First-principles data

formula; symmetry; system; experiment; method; remark; result
chalcopyrite LiGaTe2; I-42d; at 0.5 GPa; LiGaTe2 (chalcopyrite, I-42d) at ambient pressure: band gap = 2.31 eV; HSE06@PBE; -; theoretical bandgap energy 2.37 eV
trigonal lanthanum oxyselenide; P-3m1, no. 164; uniaxial strain ∥ [0001]: +2.25%; -; HSE06@PBE; -; theoretical bandgap energy 3.37 eV
Al2PSb; P-4m2; +1.5% uniaxial strain along [001], other dimensions held; -; LAK; doubtful; average electron effective mass 0.29 m₀
NaCl-type calcium sulfide; -; uniaxial strain ∥ [001]: -1.2%; -; WC; doubtful; average electron effective mass 0.40 m₀
hexagonal ordered Hf0.5Zr0.5N; P-6m2, no. 187; -; -; DFT-PBE; -; "electronic density of states near the Fermi level (within about 0.2 eV) 0.265 states/eV per atom; Hill shear modulus 150.8 GPa; VRH Young's modulus 377.4 GPa; C11 495.7 GPa; C12 145.3 GPa; C13 117.3 GPa"
LiH; Fm-3m; -; Poisson's ratio = 0.106 (isotropic average of measured elastic constants), longitudinal speed of sound = 10.05 km/s (polycrystal, 298 K, 7Li isotope, ultrasound), transverse speed of sound = 7.18 km/s (polycrystal, 298 K, 6Li isotope, ultrasound), Debye temperature = 1190 K (calorimetric, 7Li isotope, low-temperature value); DFT (LDA); -; "Poisson's ratio (Hill) 0.070; v_L (polycrystal) 10.96 km s⁻¹; speed of sound (shear waves, polycrystal) 7.454 km s⁻¹; Debye characteristic temperature from elastic data 1238 K"
LiZnN; F-43m; -; formation enthalpy = -137 kJ/mol (powder, high-temperature oxide melt drop solution calorimetry); MACE-MPA-0 (machine-learned potential); -; E_form -0.31 eV atom⁻¹
tetragonal NbCo2Ga; P4/mmm, no. 123; -; -; DFT-PBEsol; -; bulk modulus B 216 GPa
InAlSb2; P3m1; -; -; PW91; -; hole eff. mass (directional harmonic avg.) 0.086 m₀
cubic Cr3Ge; Pm-3n, no. 223; -; -; DFT-PBEsol; -; volume per atom 11.6 A^3/atom
wurtzite silicon carbide; -; -1.5% (10-10) biaxial strain; -; PET-OMat-S+D3(BJ) (machine-learned potential); -; "elastic strain energy 8.131 meV/atom; direction-averaged in-plane stress σ_ip (positive for tension) -8.649 GPa"
CsAu3Se2; P-3m1; -; -; WC; doubtful: it includes the strain energy of another functional's geometry; E_form -0.39 eV atom⁻¹
AlB2-type vanadium diboride; P6/mmm, no. 191; -; -; LDA (VWN); -; electronic density of states near the Fermi level (within about 0.4 eV) 0.391 states/eV per atom
rock-salt HfC; Fm-3m; at 4 GPa; -; DFT-PBEsol; without LO-TO splitting; highest Γ-point phonon frequency 467 1/cm
hexagonal InGaO3; P63/mmc; +0.8% uniaxial strain along [0001]; -; PET-OMat-S (machine-learned potential); -; "lowest optical phonon frequency at Γ (imaginary shown as negative) 80.54 1/cm; mean phonon thermal conductivity κ_ph at a temperature of 300 K 16.40 W/mK; lattice thermal conductivity perpendicular to the c axis at 300 K 18.07 W/mK; lattice thermal conductivity parallel to c (300 K) 13.07 W/mK; average lattice thermal conductivity of the isotopically pure crystal at 300 K 16.47 W/mK"
RuAl; P-6m2; -; RuAl (Pm-3m): volume = 13.39 Å³/atom (diffraction); PET-MAD-S 1.6 (machine-learned potential); -; volume per atom 13.9 A^3/atom
tetragonal Ru2RhPt; I4/mmm, no. 139; -; -; DFT-PBEsol; -; electron-phonon resistivity at 300 K 7.8 micro-ohm cm
zincblende zinc sulfide; F-43m, no. 216; +3% strain along [001], no Poisson relaxation; -; PET-OMat-S (machine-learned potential); -; "elastic strain energy 5.565 meV/atom; applied uniaxial stress (σ > 0 for tension) 2.883 GPa"
alpha-MoB2; P6/mmm; -; -; DFT-r2SCAN; -; electronic density of states near the Fermi level (within about 0.4 eV) 0.458 states/eV per atom
alpha-beryllium sulfate; -; -; -; DFT-PBEsol; -; theoretical bandgap energy 7.02 eV
TiTaNbC3; I4mm; -; -; PET-OMat-S (machine-learned potential); -; volume per atom 11.0 A^3/atom
gray tin (tin); -; +0.75% (110) biaxial strain; -; DFT-PBE; -; electronic density of states near the Fermi level (within about 0.2 eV) 0.071 states/eV per atom
sphalerite zinc selenide; -; uniaxial strain ∥ [001]: -0.8%; -; Stillinger-Weber (force field); -; "elastic strain energy 0.275 meV/atom; applied uniaxial stress (σ > 0 for tension) -0.482 GPa"
cubic lithium fluoride; Fm-3m, no. 225; at 5 GPa; LiF (NaCl structure, Fm-3m) at ambient pressure: band gap = 13.6 eV; PBE0; -; theoretical bandgap energy 12.92 eV
marcasite iron disulfide; Pnnm, no. 58; -; -; GW (G₀W₀@LDA); -; theoretical E_g^dir 1.097 eV
zincblende zinc telluride; -; -2.4% (001) biaxial strain; unstrained ZnTe (F-43m): hole mass = 0.6 m_e (300 K); DFT (LDA); -; hole eff. mass (directional harmonic avg.) 0.171 m₀
t-zirconia; -; +3% strain along [110], no Poisson relaxation; -; PET-OMat-S (machine-learned potential); -; "elastic strain energy 13.16 meV/atom; applied uniaxial stress (σ > 0 for tension) 11.89 GPa"
L10 titanium aluminide; -; superlattice with 1/1 periodicity; -; DFT-PBEsol; -; ρλ figure of merit for c-axis transport 10.02 10⁻¹⁶ Ω m²
tetragonal sodium zinc antimonide; P4/nmm, no. 129; at 3 GPa; -; DFT-PBEsol; -; theoretical bandgap energy 0.00 eV
AlSb; F-43m; +1.8% shear strain between [001] and [110]; -; DFT-PBEsol; -; "average nearest-neighbor distance ⟨d_NN⟩ 2.657 Å; distance from antimony to the closest atom in its first coordination shell 2.657 Å; longest Sb–neighbour distance in the first coordination sphere 2.674 Å"
β-HGaO2; -; -; HGaO2 (α, Pnma): optical gap = 5.27 eV (direct allowed transition, sol-gel dip-coated film on quartz, UV-VIS absorption); DFT-PBEsol; -; theoretical E_g^dir 3.450 eV
tetragonal potassium tetrachloropalladate(II); P4/mmm, no. 123; -; optical gap = 1.83 eV (single crystal, 8 K, optical absorption); DFT-PBE; -; theoretical bandgap energy 1.42 eV